According to DFT (PBE), YbZnS₂ [R3̄m, rhombohedral] (under 8 GPa) has a volume of 17.8 Å^3/atom. According to MACE-MPA-0 (machine-learned potential), Hf₃ZrSe₈ [Immm, orthorhombic] has a volume of 26.6 Å^3/atom. At the PET-OMat-S (machine-learned potential) level, B1 lithium chloride (ε_[001] = -0.8%, uniaxial) shows a volume of 17.0 Å^3/atom. When unstrained LiCl (Fm-3m) is measured, the volume is 17.00 Å³/atom (diffraction). At the DFT (r2SCAN) level, zinc-blende SiGe [F-43m] (-0.75% biaxial strain in the (001) plane) shows a volume of 21.1 Å^3/atom. According to PET-MAD-S 1.6 (machine-learned potential), BVO4 [I-4] (+0.8% uniaxial strain along [110]) has a volume of 13.6 Å^3/atom. According to DFT (PBEsol), HfNbCN [P3m1, trigonal] has a volume of 11.3 Å^3/atom. At the PBE+D3(BJ) level, In2PI [P3m1] (-0.8% biaxial strain in the (0001) plane) shows a volume of 28.4 Å^3/atom. At the DFT (PBE) level, BaSrMg₄P₄ [P3̄m1, trigonal] shows a volume of 24.4 Å^3/atom. According to DFT (PBEsol), Zn2SSe [R3m] has a volume of 20.8 Å^3/atom. At the GFN1-xTB (tight binding) level, HfSi₇C₈ [P3m1, trigonal] shows a volume of 11.9 Å^3/atom. At the MACE-MPA-0 (machine-learned potential) level, FeCo₅Pt₆ [Cmmm, orthorhombic] (biaxially strained by +3% in the (001) plane) shows a volume of 14.2 Å^3/atom. According to PET-OMat-S (machine-learned potential), Ag₂Sn₃ [P3̄m1, trigonal] (ε_[112̄0] = -3%, uniaxial) (remark: doubtful: it relaxed to a cell whose proportions differ from the given one's by over 8%) has a volume of 25.1 Å^3/atom. At the rev-vdW-DF2 level, ZrWC₂ [P6̄m2, hexagonal] (biaxially strained by -1.2% in the (0001) plane) shows a volume of 11.5 Å^3/atom. According to PET-MAD-S 1.6 (machine-learned potential), SnSi5 [P21/m] (-2% biaxial strain in the (001) plane) has a volume of 21.7 Å^3/atom. At the DFT (LDA) level, cubic perovskite BiAlO₃ shows a volume of 10.4 Å^3/atom. At the SevenNet-l3i5 (machine-learned potential) level, CrCoBr₄ [Cmmm, orthorhombic] (under 2 GPa) shows a volume of 23.9 Å^3/atom.